We ran HSE06 on CdSnGeO5 (space group C2/c) and found that its computed maximum bandgap in the neighbourhood of the Fermi energy is 3.480 eV and its computed HOMO-LUMO gap is 3.480 eV.
We ran B3LYP on the neutral Cu vacancy (site 1 of 3) in AlInCu2O4 (space group No. 12) (32 atoms/cell) and found that its computed maximum bandgap in the neighbourhood of the Fermi energy is 2.029 eV, its computed HOMO-LUMO gap is 0.244 eV, its total spin magnetic moment of the cell is 1 μ_B and its maximum atom-resolved spin moment is 0.295 μ_B.
When Re substituting for Ga (site 2 of 2) in CaGa4O7 (space group C2/c) (1 in 8) is calculated with TASK, the computed maximum bandgap in the neighbourhood of the Fermi energy is 2.106 eV and the computed HOMO-LUMO gap is 1.162 eV.
We ran r2SCAN on Cl incorporated on the Te sublattice in Ag2KFrTe2 (space group No. 164) (1 out of 8) and found that its computed maximum bandgap in the neighbourhood of the Fermi energy is 0.550 eV and its computed HOMO-LUMO gap is 0.000 eV.
When RbTl2InBr4 (space group P2/m) is calculated with SCAN+rVV10, the computed maximum bandgap in the neighbourhood of the Fermi energy is 2.287 eV and the computed HOMO-LUMO gap is 2.287 eV.
We ran vdW-DF3-opt1 on Zn2HgSe3 (space group No. 9) and found that its computed maximum bandgap in the neighbourhood of the Fermi energy is 0.221 eV and its computed HOMO-LUMO gap is 0.221 eV.
We ran HISS on neutral antisite As on the Sb sublattice (next to 1 Al and 3 Ga) in Al2Ga5As3Sb4 (space group No. 44) (28 atoms/cell) and found that its computed maximum bandgap in the neighbourhood of the Fermi energy is 1.025 eV and its computed HOMO-LUMO gap is 1.025 eV.
We ran DD-RSH-CAM on Br incorporated on the Cl sublattice in RbGeF2Cl (space group No. 11) (1 out of 6) and found that its computed maximum bandgap in the neighbourhood of the Fermi energy is 6.450 eV and its computed HOMO-LUMO gap is 6.450 eV.
Measurements on undoped WO3 (P21/c) find a band gap of 2.7 eV. We ran HSE06 on Te substituting for W in WO3 (space group P-421m) (1 in 8) and found that its computed maximum bandgap in the neighbourhood of the Fermi energy is 2.894 eV and its computed HOMO-LUMO gap is 2.894 eV.
Experimentally, undoped CdS (P63mc) has a band gap of 2.42 eV. We ran DSH on Ir substituting for Cd in wurtzite CdS (space group P63mc) (1 in 18) and found that its computed maximum bandgap in the neighbourhood of the Fermi energy is 2.035 eV, its computed HOMO-LUMO gap is 2.035 eV, its total spin magnetic moment of the cell is 3 μ_B and its maximum atom-resolved spin moment is 1.786 μ_B.
Measurements on Zn5CdSe6 (alloy, F-43m) find a band gap of 2.43 eV (295 K, free-exciton photoluminescence). We ran DD-r2SCANH on Zn5CdSe6 (space group No. 8) and found that its computed maximum bandgap in the neighbourhood of the Fermi energy is 2.595 eV and its computed HOMO-LUMO gap is 2.595 eV.
We ran HSE06+D3(BJ) on AgC4N3 (space group Ima2) and found that its computed maximum bandgap in the neighbourhood of the Fermi energy is 4.832 eV and its computed HOMO-LUMO gap is 4.832 eV.
Experiment gives undoped LiO (P63/mmc) an optical gap of 3.0 eV (powder, 295 K, UV/Vis diffuse reflectance). We ran PBEsol on Au substituting for Li (site 2 of 2) in hexagonal LiO (space group P63/mmc) (2.78% Au) and found that its computed maximum bandgap in the neighbourhood of the Fermi energy is 1.960 eV and its computed HOMO-LUMO gap is 1.960 eV.
When the neutral Sn vacancy in SnHfMg2O6 (space group No. 146) (40 atoms/cell) is calculated with MS-PBEl, the computed maximum bandgap in the neighbourhood of the Fermi energy is 2.839 eV and the computed HOMO-LUMO gap is 0.000 eV.
When Ta2TiMgO8 (space group No. 5) is calculated with DD-r2SCANH, the computed maximum bandgap in the neighbourhood of the Fermi energy is 5.113 eV and the computed HOMO-LUMO gap is 5.113 eV.
When the neutral Cu interstitial in Zr2MnIn2S6 (space group No. 12) (33 atoms/cell) is calculated with HSE06 (remark: not the ground state), the computed maximum bandgap in the neighbourhood of the Fermi energy is 0.940 eV, the computed HOMO-LUMO gap is 0.000 eV, the total spin magnetic moment of the cell is 14 μ_B and the maximum atom-resolved spin moment is 4.526 μ_B.
We ran LDA on B incorporated on the Si sublattice in Hg2SiTe4 (space group No. 82) (1 out of 5) and found that its computed maximum bandgap in the neighbourhood of the Fermi energy is 0.674 eV and its computed HOMO-LUMO gap is 0.000 eV.
We ran HSE06 on ZnMgSiO4 (space group No. 26) and found that its computed maximum bandgap in the neighbourhood of the Fermi energy is 5.478 eV and its computed HOMO-LUMO gap is 5.478 eV.
We ran HSE06 on Na incorporated on the Ag sublattice (site 2 of 2) in ZnAg2SiO4 (space group No. 7) (1 out of 8) and found that its computed maximum bandgap in the neighbourhood of the Fermi energy is 2.403 eV and its computed HOMO-LUMO gap is 2.403 eV.
When a neutral Hf vacancy in HfGe3O8 (space group P2/m) (48-atom cell) is calculated with HSE06, the computed maximum bandgap in the neighbourhood of the Fermi energy is 1.843 eV, the computed HOMO-LUMO gap is 0.312 eV, the total spin magnetic moment of the cell is 4 μ_B and the maximum atom-resolved spin moment is 0.816 μ_B.
Experiment gives TiHfO4 (orthorhombic, Pbcn) an optical gap of 3.42 eV (film, as deposited, indirect allowed transition, XPS Hf:Ti 0.48:0.52, optical absorption). When the neutral Hf vacancy in TiHfO4 (space group No. 4) (24 atoms/cell) is calculated with HSE06 (remark: doubtful), the computed maximum bandgap in the neighbourhood of the Fermi energy is 1.768 eV.
When Zn2Cd2Se3Te (space group No. 5) is calculated with HSE06, the computed maximum bandgap in the neighbourhood of the Fermi energy is 1.751 eV and the computed HOMO-LUMO gap is 1.751 eV.
We ran HSE12s on Fe incorporated on the Pd sublattice in PdSiS3 (space group No. 12) (1 out of 6) and found that its computed maximum bandgap in the neighbourhood of the Fermi energy is 2.196 eV, its computed HOMO-LUMO gap is 2.196 eV, its total spin magnetic moment of the cell is 4 μ_B and its maximum atom-resolved spin moment is 3.634 μ_B.
In the lab, SnO2 (Pbcn) shows a band gap of 3.74 eV (film, optical transmission). We ran r2SCAN on columbite-type SnO2 and found that its computed maximum bandgap in the neighbourhood of the Fermi energy is 2.071 eV and its computed HOMO-LUMO gap is 2.071 eV.